{"compound": "trigonal LaScAl2O6", "space_group": "P-3m1", "method": "MACE-MPA-0 (machine-learned potential)", "cell volume per atom [Å³/atom]": 12}
{"compound": "cubic ScN", "method": "DFT-LDA", "VRH shear modulus G [GPa]": 172.8, "modulus of elasticity (Hill average) [GPa]": 410.8, "elastic stiffness coefficient c11 [GPa]": 444.5, "elastic stiffness coefficient c12 [GPa]": 107.4, "elastic stiffness coefficient c44 [GPa]": 175.7, "ν_VRH": 0.189}
{"compound": "hexagonal ordered In0.5Ga0.5S", "space_group": "P-6m2", "system": "neutral Ga vacancy (V_Ga), 32-atom supercell, referenced to the pure elements", "method": "DFT-LDA", "remark": "doubtful: it includes the strain energy of another functional's geometry", "formation energy E_f [eV]": 3.3}
{"compound": "InGaSSe", "space_group": "R3m", "method": "PBE+D3(BJ)", "orientationally averaged effective hole mass (harmonic average) [mₑ]": 0.281}
{"compound": "skippenite (Bi2Se2Te)", "method": "PBE+D3(BJ)", "unit-cell edge length a [Å]": 4.229, "cell parameter along the c axis [Å]": 28.84, "measured": "a = 4.218, c = 29.24 Å (tetradymite type)"}
{"compound": "monoclinic In3PAsSb", "space_group": "Cm", "method": "GGA-PBEsol", "Debye temperature ΘD from the average sound velocity [K]": 234.9}
{"compound": "trigonal Se", "space_group": "P3221", "method": "PBE0", "theoretical maximum gap around the Fermi energy [eV]": 1.836, "theoretical HOMO-LUMO gap [eV]": 1.836, "measured": "band gap 1.8 eV (hexagonal selenium, quoted experimental value)"}
{"compound": "tetragonal GaBi(001)", "space_group": "P4/nmm", "system": "film thickness 9.4 Å", "method": "SCAN", "theoretical band gap [eV]": 0.0}
{"compound": "orthorhombic ZrTa2Au", "space_group": "Ama2", "method": "PET-MAD-S 1.6 (machine-learned potential)", "bulk modulus K [GPa]": 146}
{"compound": "monoclinic ordered Sn0.5Ge0.5", "space_group": "P2_1/m", "method": "r²SCAN", "density of states within about 0.4 eV of the Fermi energy [states/eV per atom]": 0.079}
{"compound": "trigonal ordered Cd0.5Mg0.5Te(11-20)", "space_group": "P3m1", "system": "film thickness 9.1 Å", "method": "PET-MAD-S 1.6 (machine-learned potential)", "surface energy σ [J/m^2]": 0.3}
{"compound": "cubic Ni3RuSi8", "space_group": "Pm-3m", "method": "GGA-PBEsol", "enthalpy of formation [eV atom⁻¹]": -0.5}
{"compound": "HP3-SiS2", "system": "substitutional As impurity at the S site (As_S), x_As = 6.25%", "method": "GGA-PBE", "remark": "doubtful", "theoretical HOMO-LUMO gap [eV]": 0.893}
{"compound": "cubic ZrB12(001)", "space_group": "Fm-3m", "system": "film thickness 7.4 Å", "method": "GGA-PBE", "work function φ [eV]": 5.4}
{"compound": "In2SeS", "space_group": "P63mc", "system": "sheet, 1 layer", "method": "DFT-LDA", "remark": "doubtful", "ionization energy [eV]": 6.2}
{"compound": "orthorhombic TiCu", "space_group": "Pnma", "method": "GGA-PBE", "enthalpy of formation [eV atom⁻¹]": 0.0, "measured": "TiCu (P4/nmm): formation enthalpy -22.2 kJ/mol (powder, calorimetry)"}
{"compound": "monoclinic HfSn2SSe5", "space_group": "Cm", "method": "r2SCAN+D3(BJ)", "cell volume per atom [Å³/atom]": 26}
{"compound": "ω-WB2", "system": "substitutional Cl impurity at the B site (Cl_B) (site 1 of 3), 1 out of 32", "method": "GGA-PBEsol", "energy of substitution [eV]": 6.0}
{"compound": "hexagonal MoVS4", "space_group": "P-6m2", "system": "neutral S vacancy (Vac_S) (next to 3 Mo), 24-atom supercell, referenced to the pure elements", "method": "r2SCAN+D3(BJ)", "remark": "doubtful: it includes the strain energy of another functional's geometry", "formation energy E_f [eV]": 3.3}
{"compound": "body-centered cubic Nb(111)", "system": "film thickness 6.6 Å", "method": "optB88-vdW", "work function φ [eV]": 3.9, "measured": "work function 4.36 eV (bcc, single crystal, (111) face)"}
{"compound": "trigonal ordered PbS0.5Se0.5(11-20)", "space_group": "P3m1", "system": "film thickness 10.4 Å", "method": "DFT-LDA", "remark": "doubtful: it includes the strain energy of another functional's geometry", "surface energy σ [J/m^2]": 0.5}
{"compound": "tetragonal SrFeO2", "space_group": "P4/mmm", "system": "substitutional Ga impurity at the Fe site (Ga_Fe), 1 out of 8", "method": "GGA-PBEsol", "density of states within about 0.4 eV of the Fermi energy [states/eV per atom]": 0.399, "spin polarization near the Fermi level [%]": -66.87, "net spin magnetization integrated over the cell [Bohr magnetons]": 21.38, "largest atomic spin magnetic moment [Bohr magnetons]": 3.043}
{"compound": "Bi3Se2S", "space_group": "P-3m1", "method": "GGA-PBE", "remark": "doubtful: it includes the strain energy of another functional's geometry", "enthalpy of formation [eV atom⁻¹]": -0.2}
{"compound": "orthorhombic ordered Na0.5Li0.5C(100)", "space_group": "Imm2", "system": "film thickness 8.1 Å", "method": "GGA-PBE", "E_vac − E_CBM [eV]": 1.0}